Computed values

[rev-vdW-DF2] ordered SnS0.25Se0.75 (space group Pm): computed energy band gap = 0.6 eV; vs experimental value: SnS0.25Se0.75 (alloy, Pnma): band gap = 0.94 eV (300 K)
[HSE06@PBE] BiSbS3 (space group C2): computed energy band gap = 1.3 eV
[DFT (r2SCAN)] ThCo2Ge2 (space group P4/nmm), no spin: computed energy band gap = 0.0 eV
[AM05] Si4Ge3C (space group P-43m), -1.5% uniaxial strain along [111]: computed energy band gap = 0.0 eV
[hybrid DFT (HSE06)] Y2Al5BN8 (space group P3m1), at 9 GPa: computed energy band gap = 2.7 eV
[DFT (PBEsol)] Cs2TiCl3Br3 (space group R3m), at 1.5 GPa: computed energy band gap = 1.5 eV
[DFT (PBEsol)] ordered Pt2Si0.5Ge0.5 (space group P-6m2): computed energy band gap = 0.0 eV
[HSE06@PBE] ordered Mg0.5Zn0.5O (space group P3m1): computed energy band gap = 3.4 eV; vs experimental value: Mg0.5Zn0.5O (alloy): band gap = 4.5 eV (film)
[GW (G₀W₀@LDA)] ordered AlP0.5As0.5 (space group P-4m2): computed energy band gap = 1.9 eV
[DFT (PBEsol)] ordered In0.5Ga0.5P (space group P6_3mc), at 2 GPa: computed energy band gap = 0.0 eV; vs experimental value: In0.5Ga0.5P (phase not stated): band gap = 1.83 eV (p-type layer in tandem cell)
[HSE06@PBE] ordered Sn0.5Ge0.5O2 (space group I4_1/a): computed energy band gap = 3.0 eV
[rSCAN] In3Al2P2As3 (space group R3m), on the lattice of In3Ga2P2As3: computed energy band gap = 1.0 eV
[HSE06@PBE] Zn4S3Se (space group P3m1): computed energy band gap = 2.8 eV
[DFT (PBEsol)] ordered Ga0.8Al0.2P0.2As0.8 (space group R3m), +2% biaxial strain in the (0001) plane: computed energy band gap = 0.5 eV
[HSE06@PBE] In2Ga2SSe3 (space group P3m1): computed energy band gap = 1.3 eV
[DFT (PBEsol)] InVSi2S2 (space group P4mm): computed energy band gap = 0.0 eV
[DFT (PBE)] MgY2GeS6 (space group P-6m2), at 4 GPa: computed energy band gap = 0.0 eV
[PW91] GeSi2 (space group P3m1): computed energy band gap = 0.6 eV
[revPBE] FeCl2 (space group C2/m), on the lattice of MnCl2: computed energy band gap = 0.0 eV
[PBE0] GeCO4 (space group F-43m): computed energy band gap = 6.2 eV
[GLLB-SC] SnPt2S6 (space group P-3m1), +1% biaxial strain in the (0001) plane: computed energy band gap = 0.6 eV
[DFT (PBE)] ordered Ga0.5Al0.5As0.5P1.5 (space group P3m1): computed energy band gap = 0.0 eV
[hybrid DFT (HSE06)] ordered Sn0.75Ge0.25O2 (space group P2/m): computed energy band gap = 2.4 eV
[DFT (PBE)] BaAg2S2 (space group P-3m1): computed energy band gap = 0.9 eV